First-principles data

Crystal & Symmetry & experiment & Theory & Remark & Bulk modulus B [GPa] \\
\hline
KHg2AlS4 & I222 & - & PBEsol & - & 25 \\
tetragonal NbSi$_5$Mo$_2$Ru$_4$ & I4/mmm & - & PBEsol & - & 259 \\
rhombohedral Li$_8$SF$_6$ & R$\bar{3}$ & - & PBEsol & - & 46 \\
cubic Pt$_7$Te & Fm$\bar{3}$m & - & PET-MAD-S 1.6 (machine-learned potential) & - & 205 \\
Sn3Si7 & I-4m2 & - & PBEsol & - & 73 \\
orthorhombic Al$_3$GaIn$_2$Sb$_6$ & C222 & - & PBEsol & - & 50 \\
orthorhombic Pb$_3$Si & Pmma & - & HSE06 & - & 36 \\
cubic Al$_2$CuPd & Fm$\bar{3}$m & - & PBEsol & - & 153 \\
cubic ZnNiRhSc & F$\bar{4}$3m & - & PBEsol & - & 156 \\
Nb4WMo3 & P4/mmm & - & PET-MAD-S 1.6 (machine-learned potential) & - & 152 \\
V4Fe3W & Im-3m & - & PBEsol & - & 234 \\
monoclinic Fe$_2$Sb$_2$O$_7$ & C2/m & - & PET-OMat-S (machine-learned potential) & not the ground state; doubtful: it relaxed to a cell whose proportions differ from the given one's by over 8% & 70 \\
rhombohedral Co$_4$P$_4$Se$_3$S & R3 & - & LDA+U & - & 169 \\
tetragonal NiK$_2$Sr$_2$O$_2$S$_2$ & I4/mmm & - & MACE-MPA-0 (machine-learned potential) & - & 30 \\
Na2SrSnBr6 & R3 & - & MACE-MPA-0 (machine-learned potential) & - & 19 \\
rhombohedral GaAl$_4$P$_4$Bi & R3m & - & PBEsol & - & 72 \\
RbAuS & P-6m2 & - & PBEsol & - & 46 \\
tetragonal Ru$_2$SrSi$_2$ & I4/mmm & - & PBEsol & - & 93 \\
alpha-Sn & Fd$\bar{3}$m & bulk modulus = 43 GPa (diamond cubic (alpha)) & PET-OMAD-S (machine-learned potential) & - & 42 \\
rhombohedral TlRb$_2$KCl$_6$ & R$\bar{3}$ & - & HSE06 & - & 15 \\
rhombohedral Al$_2$In$_3$P$_3$Sb$_2$ & R3m & - & PET-OMat-S+D3(BJ) (machine-learned potential) & - & 58 \\
Ag2Pd3Zn & P4/mmm & - & PBEsol & - & 158 \\
Pt5AuIn2 & I4/mmm & - & PET-OMAD-S (machine-learned potential) & - & 197 \\
tetragonal GaAu$_2$Ti$_3$ & P4/mmm & - & PBEsol & - & 149 \\
tetragonal Ni$_2$YGeSb & I4mm & - & HSE06 & - & 116 \\
rhombohedral IrAlF$_6$ & R$\bar{3}$ & - & vdW-DF-C09 & - & 76 \\
orthorhombic MgSb$_2$ & Pna2$_1$ & - & PBEsol & - & 33 \\
TiW2O8 & C2/m & - & rVV10 & - & 33 \\
Rb2Li2ZnCdSe4 & C222 & - & MACE-MPA-0+D3(BJ) (machine-learned potential) & - & 25 \\
tetragonal TiCs$_2$Br$_4$Cl$_2$ & I4/mmm & - & PBEsol & - & 11 \\
tetragonal CuTi$_3$ & I4/mmm & - & EAM (force field) & doubtful: it relaxed to a cell whose proportions differ from the given one's by over 8% & 103 \\
monoclinic SnTeSe$_4$ & C2/m & - & PET-OMat-S+D3(BJ) (machine-learned potential) & - & 35 \\